rVV10 gives ZrSn2S5Se [P3m1] a cell volume per atom of 23.9 Å3/atom.

DFT-r2SCAN gives Fe$_7$Mn [Im$\bar{3}$m] a lowest Γ-point phonon frequency excluding acoustic modes (imaginary reported as negative) of 114.3 cm^-1.

PET-MAD-S 1.6 (machine-learned potential) predicts that magnesium germanium nitride (MgGeN$_2$) [R3m] has a lowest Γ-point phonon frequency excluding acoustic modes (imaginary reported as negative) of 171.7 cm^-1, an average κ$_L$ at room temperature of 53.36 W m⁻¹ K⁻¹, a κ$_{lat}$ ⊥ c at room temperature of 58.55 W m⁻¹ K⁻¹, a κ$_{ph}$ ∥ c at room temperature of 42.98 W m⁻¹ K⁻¹ and an isotropic average of the lattice thermal conductivity tensor at room temperature in the absence of isotopic disorder of 60.64 W m⁻¹ K⁻¹.

DFT-HSE06 gives ordered Cd$_{0.4}$Hg$_{0.2}$Zn$_{0.4}$S [R3m] a cell volume per atom of 23.3 Å3/atom.

DFT-HSE06 predicts that AlSi$_2$Y [P$\bar{3}$m1] has a calculated energy gap of 0.00 eV.

DFT-r2SCAN predicts that D019 InTi$_3$ has a mean density of states in a window of roughly ±0.4 eV centred on E$_F$ of 1.122 states/eV per atom.

r2SCAN-L gives aluminium monoselenide (AlSe) [R3m] a calculated E$_g$^dir of 2.481 eV.

DFT-r2SCAN gives GeSi6C [P3m1] a mean density of states in a window of roughly ±0.2 eV centred on E$_F$ of 0.068 states/eV per atom.

DFT (LDA) gives D022 VAl3 [I4/mmm] a lowest Γ-point phonon frequency excluding acoustic modes (imaginary reported as negative) of 223.9 cm^-1.

Experiment gives CuBS2 (I-42d) an optical gap of 3.61 eV (at an unstated temperature, by diffuse reflectance, on a powder). DFT-HSE06 predicts that CuBS2 [I-42d] (+1% biaxial strain in the (110) plane) has a calculated energy gap of 2.85 eV.

r2SCAN+D3(BJ)-ATM gives BrH$_4$ILi$_2$O$_2$ [Pmm2] a formation energy of -1.36 eV per atom.

DFT-PBEsol gives LaSe$_6$Y$_3$ [Fdd2] an electron band mass of 0.42 m_0.